First-principles data

3R-MoS2, +4.5% shear strain between [1-100] and [0001]
functional: LDA
remark: doubtful
effective mass of electrons: 0.58 m₀
lab value: MoS2 (P63/mmc): electron mass 0.85 m_e (approximate, electron-doped surface layer, density of order 1e13 cm-2, ARPES)

Ta3Ti3Ir2 in R32, on the lattice of Zr3Ti3Ir2
functional: HSE06
N(E) within ~0.2 eV of E_F: 0.635 states/eV per atom

PbMgS2 in I-42d, No. 122
functional: r2SCAN
enthalpy of formation: -1.0 eV atom⁻¹

TiCu5As in P4/mmm, No. 123
functional: PET-OMat-S (machine-learned potential)
enthalpy of formation: 0.1 eV atom⁻¹

InAl3PAs3 in P3m1, No. 156
functional: r2SCAN
C33: 157.6 GPa
C44: 33.12 GPa
VRH Poisson's ratio: 0.268
Vickers hardness H_V from an empirical formula: 6.139 GPa
longitudinal wave speed c_L in a polycrystal: 5.672 km/s
speed of sound (shear waves, polycrystal): 3.195 km/s

CsRbWO4 in I-4, No. 82
functional: LDA
mean atomic volume: 28 Å³ per atom

TiMo2Si3Ge3 in C2
functional: HSE06
calculated band gap: 0.0 eV

SrTe3 in P-421m
functional: PBEsol
enthalpy of formation: -0.8 eV atom⁻¹

C8H18N2O4 in C2/m, No. 12, at 4.5 GPa
functional: r2SCAN+D3(BJ)
calculated band gap: 5.1 eV

NbSn2SSe5 in P3m1, No. 156
functional: HSE06+D3(BJ)
N(E) within ~0.2 eV of E_F: 0.205 states/eV per atom

Fe3CoMn2 in C2/m, No. 12, +0.8% biaxial strain in the (001) plane
functional: PBEsol+DMFT
calculated band gap: 0.0 eV

Sb6MoO12 in R-3, No. 148
functional: HSE06
enthalpy of formation: -1.4 eV atom⁻¹

Mg7S5Se2 in R-3m, No. 166, -1.6% biaxial strain in the (0001) plane
functional: HSE06
mean atomic volume: 18 Å³ per atom

Mn2CoIn in F-43m, No. 216
functional: SOGGA
remark: doubtful
mean atomic volume: 13 Å³ per atom

KBe2BO3F2 in R32, No. 155, started as C2
functional: HSE06
calculated band gap: 8.2 eV
lab value: optical gap 8.43 eV (UV absorption edge)

LaNiSb2 in P4/nmm, No. 129
functional: LDA
remark: doubtful: it includes the strain energy of another functional's geometry
enthalpy of formation: -0.8 eV atom⁻¹

NaAlSi in P4/nmm, No. 129, -1% biaxial strain in the (001) plane
functional: PBEsol
lowest q = 0 optical phonon frequency ν_opt (minus sign if imaginary): 110.7 1/cm

Bi2Ga2S3Te3 in R3m
functional: PET-MAD-S 1.6 (machine-learned potential)
remark: doubtful: it includes the strain energy of another functional's geometry
enthalpy of formation: -0.3 eV atom⁻¹

ZrVMo2N4 in P2/m, P2/m order with 22% unlike pairs
functional: r2SCAN
mean atomic volume: 10 Å³ per atom

Y6WS12 in R-3, -2.4% biaxial strain in the (0001) plane
functional: PBEsol
hole conductivity effective mass (directional harmonic mean): 0.587 m₀
E_strain: 11.71 meV atom⁻¹
average in-plane normal stress (+ tensile, − compressive): -3.433 GPa

Co2AgCu3Al2 in R3m, No. 160
functional: PBEsol+DMFT
largest screened d-shell local moment in the paramagnetic phase: 0.615 Bohr magnetons
instantaneous d-shell moment (maximum over sites): 1.481 Bohr magnetons
mass enhancement m*/m: 1.792

MoCr4Al in F-43m, No. 216, +1.5% uniaxial strain along [110]
functional: PBEsol+DMFT
largest screened d-shell local moment in the paramagnetic phase: 0.159 Bohr magnetons
instantaneous d-shell moment (maximum over sites): 1.947 Bohr magnetons
mass enhancement m*/m: 1.232

SmB5C in P4mm, +1% biaxial strain in the (001) plane
functional: PBEsol
lattice strain perpendicular to the (001) planes: -0.141 %

CuSbAs2 in I-42d, No. 122, +3% biaxial strain in the (001) plane
functional: r2SCAN
a: 5.943 angstrom
unit-cell edge length c: 11.26 angstrom
theoretical density: 5.599 g/cm³
avg. NN distance r_NN: 2.465 angstrom
minimum distance from Sb to its nearest neighbors: 2.678 angstrom
d_max from Sb to its first coordination shell: 2.678 angstrom